DFT-LDA gives rhombohedral Bi2Se3 (R-3m) a lattice constant a of 4.103 Å and a lattice constant c of 27.970 Å. Experiment gives it a = 4.14, c = 28.59 Å.
revPBE predicts that scandium trifluoride (Pm-3m) has a lattice constant a of 4.097 Å. When ScF3 (Pm-3m) is measured, a = 4.01 Å (cubic, A-site-vacant perovskite).
AM05 predicts that fcc calcium has a lattice constant a of 5.485 Å. In the lab, it shows a = 5.58 Å.
r2SCAN+D4 gives calcite-type manganese(II) carbonate a lattice constant a of 4.763 Å and a lattice constant c of 15.492 Å. In experiments on it, a = 4.777, c = 15.664 Å (calcite type (rhodochrosite), 299 K, X-ray diffraction).
PBE0 predicts that Eu$_{3}$In$_{2}$P$_{4}$ (Pnnm) has a lattice constant a of 6.842 Å, a lattice constant b of 16.079 Å and a lattice constant c of 4.270 Å. In the lab, it shows a = 6.699, b = 16.097, c = 4.271 Å (90 K, diffraction, on the paper's own axes).
optB86b-vdW gives CsSmGeSe$_{4}$ (P2$_{1}$2$_{1}$2$_{1}$) a lattice constant a of 6.704 Å, a lattice constant b of 7.085 Å and a lattice constant c of 18.276 Å. Experimentally, it has a = 6.707, b = 7.067, c = 18.334 Å (298 K, diffraction, on the paper's own axes).
r2SCAN+D4 gives erbium monosilicide (Cmcm) a lattice constant a of 4.209 Å, a lattice constant b of 10.375 Å and a lattice constant c of 3.787 Å. Measurements on it find a = 4.195, b = 10.353, c = 3.779 Å (diffraction, on the paper's own axes).
PBE+D3 gives Fe2Ge3 (P-4c2) a lattice constant a of 5.487 Å and a lattice constant c of 8.870 Å. In experiments on it, a = 5.585, c = 8.94 Å.
vdW-DF3-opt2 predicts that CaC2-type barium acetylide has a lattice constant a of 4.324 Å and a lattice constant c of 7.196 Å. Experimentally, it has a = 4.41, c = 7.07 Å (CaC2 type).
vdW-DF2 gives hexagonal germania a lattice constant a of 5.096 Å and a lattice constant c of 5.838 Å. When it is measured, a = 4.987, c = 5.652 Å (alpha-quartz type, 300 K, diffraction).
MS2 gives B2 YRh a lattice constant a of 3.409 Å. In experiments on it, a = 3.407 Å (diffraction).
vdW-DF3-opt2 gives half-Heusler GdPdBi a lattice constant a of 6.718 Å. Measurements on it find a = 6.68 Å (single crystal, XRD on crystal facets).
vdW-DF2 predicts that cubic sodium chlorate has a lattice constant a of 6.635 Å. Experimentally, NaClO3 (P213) has a = 6.576 Å (single crystal, 298.2 K, X-ray diffraction).
r2SCAN+rVV10 predicts that grossite CA2 has a lattice constant a of 12.818 Å, a lattice constant b of 8.855 Å, a lattice constant c of 5.438 Å and a cell angle β of 106.47 degrees. In the lab, it shows a = 12.894, b = 8.89, c = 5.449 Å (powder, X-ray diffraction, on the paper's own axes).
r2SCAN+rVV10 gives pyrite-type MnTe2 (Pa-3) a lattice constant a of 6.898 Å. Experiment gives MnTe2 (Pa-3) a = 6.94 Å (cP12).
r2SCANh predicts that K$_{2}$EuSiSe$_{5}$ (P2$_{1}$/c) has a lattice constant a of 11.713 Å, a lattice constant b of 9.903 Å, a lattice constant c of 8.938 Å and a cell angle β of 91.62 degrees.
HSE06+D3 gives Th$_{3}$Si$_{2}$ (P4/mbm) a lattice constant a of 7.741 Å and a lattice constant c of 4.069 Å. Measurements on it find a = 7.841, c = 4.166 Å (tetragonal).
r2SCANh predicts that Gd4GaSbS9 (Aea2) has a lattice constant a of 13.591 Å, a lattice constant b of 13.990 Å and a lattice constant c of 14.236 Å. Experimentally, it has a = 13.573, b = 13.896, c = 14.098 Å (293 K, diffraction, on the paper's own axes).
DFT-LDA gives hexagonal tetraphosphorus decaoxide a lattice constant a of 9.932 Å and a lattice constant c of 13.221 Å. Experiment gives P4O10 (R3c) a = 10.31, c = 13.3 Å (metastable rhombohedral, hexagonal axes).
revPBE+D3 gives LTB (I4$_{1}$cd) a lattice constant a of 9.461 Å and a lattice constant c of 10.246 Å. As measured, it has a = 9.479 Å.
HSEsol gives BST50 (Fm-3m) a lattice constant a of 7.814 Å.
vdW-DF3-opt2 predicts that paratellurite (tellurium dioxide) has a lattice constant a of 4.833 Å and a lattice constant c of 7.507 Å. In experiments on TeO2 (P41212), a = 4.79 Å (α (paratellurite), single crystal).
DFT-LDA predicts that manganese(II) orthosilicate olivine has a lattice constant a of 10.247 Å, a lattice constant b of 6.122 Å and a lattice constant c of 4.826 Å. Experimentally, Mn2SiO4 (Pnma) has a = 10.6, b = 6.258, c = 4.903 Å (diffraction, on the paper's own axes).
PBE0 gives Gd$_{5}$Si$_{3}$ (P6$_{3}$/mcm) a lattice constant a of 8.610 Å and a lattice constant c of 6.388 Å. When it is measured, a = 8.507 Å (Mn5Si3 type).
LAK predicts that barium copper sulfur fluoride (P4/nmm) has a lattice constant a of 4.151 Å and a lattice constant c of 9.173 Å. Experimentally, it has a = 4.123, c = 9.033 Å.
BEEF-vdW gives LiNbO3-type lithium tantalate a lattice constant a of 5.185 Å and a lattice constant c of 13.974 Å. As measured, it has a = 5.154, c = 13.783 Å (293 K, diffraction).
LAK predicts that iridium sesquisulfide (Pbcn) has a lattice constant a of 8.606 Å, a lattice constant b of 6.088 Å and a lattice constant c of 6.243 Å.
PBE0 gives L12 YPd3 (Pm-3m) a lattice constant a of 4.098 Å. When it is measured, a = 4.073 Å (diffraction).
revPBE+D3 predicts that fcc copper has a lattice constant a of 3.529 Å. Experimentally, it has a = 3.61 Å (cubic).
rev-vdW-DF2 gives anglesite (lead(II) sulfate) a lattice constant a of 8.464 Å, a lattice constant b of 5.426 Å and a lattice constant c of 6.988 Å. Measurements on it find a = 8.48 Å (synchrotron powder XRD, on the paper's own axes).
vdW-DF2 gives KNb3O8 (Cmcm) a lattice constant a of 3.858 Å, a lattice constant b of 21.666 Å and a lattice constant c of 9.166 Å. As measured, KNb3O8 (Cmcm) has a = 3.799, b = 21.16, c = 8.903 Å (diffraction, on the paper's own axes).
RPBE gives BaLa$_{2}$ZnO$_{5}$ (I4/mcm) a lattice constant a of 7.013 Å and a lattice constant c of 11.830 Å. Experiment gives BaLa2ZnO5 (I4/mcm) a = 6.909, c = 11.591 Å (diffraction).